Compound & Space group & System & Theory & Result & lab value \\
\hline
TaZrTi2Si4 & Pm & - & PBEsol & mass density 6.492 g/cm3; mean nearest-neighbour distance 2.503 Å; unit-cell edge length a 5.063 Å; cell length b 3.681 Å; lattice parameter c 6.592 Å; conventional-cell β 90.63 degrees & - \\
AuCdP$_3$ & C2/m, no. 12 & - & r2SCAN & calculated energy gap 0.00 eV & - \\
NbZr$_2$HfO$_8$ & R$\bar{3}$m, no. 166 & pressure: 2.5 GPa & PBEsol & volume 10.5 A^3/atom & - \\
GaScN$_2$ & R$\bar{3}$m, no. 166 & - & PBEsol & effective mass of electrons 0.48 m0 & - \\
Cs2SiCl2F4 & I4/mmm & -1% biaxial strain in the (110) plane & PBEsol & volume 22.1 A^3/atom & - \\
Na2CuNbO4 & P-6m2 & - & PBEsol & near-Fermi-level density of states (DOS, window half-width ≈ 0.2 eV) 0.212 states/eV per atom & - \\
AlYO$_3$ & Imma, no. 74 & - & MACE-MPA-0 (machine-learned potential) & volume 10.4 A^3/atom & AlYO3 (P63/mmc): volume 12.34 Å³/atom (diffraction) \\
W$_3$TaSi$_8$ & Pmmm, no. 47 & - & PBEsol & near-Fermi-level density of states (DOS, window half-width ≈ 0.4 eV) 0.207 states/eV per atom & - \\
SnHfSi$_2$O$_8$ & P3, no. 143 & pressure: 4 GPa & LAK & effective mass of electrons 0.72 m0 & - \\
B2 RuAl & Pm-3m & - & r2SCAN & bulk modulus 222 GPa & bulk modulus 208 GPa \\
TiCuAl2 & Imm2 & - & r2SCAN & calculated energy gap 0.00 eV & - \\
Mo$_2$ReTaP$_4$ & Pmm2, no. 25 & -2% isotropic strain within the (001) plane & PBE & volume 14.5 A^3/atom & - \\